Calculations on NbW4CrN6 in P-6m2, #187 (magnetic moments reversed on every other (0001) plane) with r²SCAN yield a D(E) averaged from about 0.4 eV below to about 0.4 eV above EF of 0.446 states/eV per atom and a maximum spin magnetic moment on a single atom of 3.077 Bohr magnetons.
With r²SCAN, we obtain for KInI3 in R-3, #148 a bulk modulus of 13 GPa.
With GGA-PBEsol, we obtain for Sc2FeCo3 in R-3m, #166 a cell volume per atom of 13 Å3/atom.
Calculations on Fe5Ga4Si in P4/mmm, #123 with HSE yield a net magnetic moment μ of 0.7 Bohr magnetons per atom.
Calculations on post-perovskite manganese(III) oxide in Cmcm, #63 with PET-OMat-S (machine-learned potential) yield a cell volume per atom of 10 Å3/atom. As measured, Mn2O3 (Ia-3) has a volume of 10.45 Å³/atom (diffraction).
With HSE, we obtain for TiFePtZn in F-43m, #216 (remark: doubtful: it includes the strain energy of another functional's geometry) a ΔEf of -0.4 eV per atom.
With r²SCAN, we obtain for iridium tetrafluoride in Fdd2, #43 (under 5 GPa) a lattice parameter a of 9.073 angstrom, a b-axis length of 9.667 angstrom, a c-axis length of 5.310 angstrom, a mass per unit volume of 7.651 g/cm^3, an average nearest-neighbor distance of 1.921 angstrom and a shortest center-to-vertex distance in the Ir coordination polyhedron of 1.874 angstrom. Measurements on IrF4 (Fdd2) find a = 9.25 Å (296 K, X-ray powder diffraction, on the paper's own axes).
With r²SCAN, we obtain for Cs2Cd2AsBi in P4mm a D(E) averaged from about 0.2 eV below to about 0.2 eV above EF of 0.073 states/eV per atom.
With Stillinger-Weber (force field), we obtain for Hg4Se2STe in I-42m, #121 a bulk modulus of 53 GPa.
With AM05, we obtain for HfZr2Ag in P4/mmm (+2% biaxial strain in the (110) plane) a D(E) averaged from about 0.2 eV below to about 0.2 eV above EF of 0.850 states/eV per atom and a mean Fermi velocity ⟨vF⟩ of 2.605 10⁵ m/s.
Calculations on MgIn2HfO6 in R-3, #148 (uniaxially strained by -1.5% along [1-100]) with GLLB-SC (remark: doubtful) yield an orientationally averaged effective hole mass (harmonic average) of 1.859 m_e.
With HSE, we obtain for TaRu4NiAl2 in R-3m, #166 a D(E) averaged from about 0.2 eV below to about 0.2 eV above EF of 0.307 states/eV per atom.